Calculated properties

crystal & symmetry & case & theory & remark & result & measured \\
\hline
ZnCoO2 & Cm & - & DFT-LDA & - & calculated band-gap energy 0.00 eV & - \\
Ga2In3P5 & R3m & -4.5% biaxial strain parallel to (0001), zero out-of-plane strain & SevenNet-0 (machine-learned potential) & - & total energy per atom referenced to zero strain 47.12 meV per atom; average in-plane normal stress (+ tensile, − compressive) -7.544 GPa & - \\
Ge2Sc2S2Te3 & Cm & - & r2SCAN meta-GGA & - & average Sc-site bond length (6 nearest neighbors) 2.835 Å & - \\
SnGeO4 & P21/c & (001) plane strained biaxially by +0.5% & GGA-PBE & - & volume per atom 11.2 Å³ per atom & - \\
Ta3HfSi4 & Pmmm & external pressure of 20 GPa & DFT-LDA & - & D(E) averaged from about 0.2 eV below to about 0.2 eV above EF 0.401 states/eV per atom & - \\
Ru3YSi2 & P6/mmm & +3% biaxial strain parallel to (10-10), zero out-of-plane strain & GGA-PBEsol & - & mean nearest-neighbor separation 2.574 Å; d_min(Si–first shell) 2.450 Å; distance from Si to its farthest first-shell neighbor 2.468 Å & - \\
corundum-type V2O3 & R-3c & +1.5% uniaxial strain along [0001] & GGA-PBE & doubtful: the run may have ended in a false, metastable or unconverged electronic or spin state & net magnetization 0.51 μB/atom & - \\
SnCuAg2 & P3m1 & external pressure of 5 GPa & GGA-PBE & - & D(E) averaged from about 0.2 eV below to about 0.2 eV above EF 0.310 states/eV per atom & - \\
Ru2GeSi & P21 & uniaxial strain ε = -1.6% along [010] & DFT-LDA & doubtful: the gap is so narrow that the bands may be crossed or inverted & calculated band-gap energy 0.08 eV & unstrained RuSi0.5Ge0.5 (alloy, P213): band gap 0.2 eV (electrical transport) \\
chalcopyrite CuInS2 & I-42d & -3% biaxial strain in the (100) plane, other dimensions held & GGA-PBE & - & total energy per atom referenced to zero strain 19.10 meV per atom; average in-plane normal stress (+ tensile, − compressive) -4.830 GPa & - \\
BiCu2LaBa2O7 & Pmm2 & - & GGA-PBEsol & doubtful & D(E) averaged from about 0.4 eV below to about 0.4 eV above EF 0.198 states/eV per atom & - \\
MoS2 & - & two-dimensional structure, +1.6% in-plane uniaxial strain perpendicular to the shortest lattice vector, other dimensions fixed & GGA-PBEsol & - & E_vac − E_CBM 4.26 eV & - \\
Ti2ZrPb3O9 & P4mm & - & DFT-LDA & - & calculated band-gap energy 1.80 eV & - \\
CdCl2 & - & sheet, -0.8% biaxial strain in its plane & GGA-PBEsol & - & total energy per atom referenced to zero strain 1.131 meV per atom; mean in-plane stress (σxx + σyy)/2 (negative in compression) -0.338 N/m & - \\
Rh5Ni3 & Cmm2 & - & PET-OMat-S (machine-learned potential) & without LO-TO splitting & ω_max(Γ) 254 1/cm & - \\
PbF2 & Fm-3m & - & GGA-PBE & - & lattice parameter a 5.992 Å; ρ_calc 7.568 g cm⁻³; mean nearest-neighbor separation 2.595 Å; d_min(Pb–first shell) 2.595 Å; distance from Pb to its farthest first-shell neighbor 2.595 Å & a = 5.94 Å, density 7.763 g/cm³ (fluorite, single crystal, 291 K) \\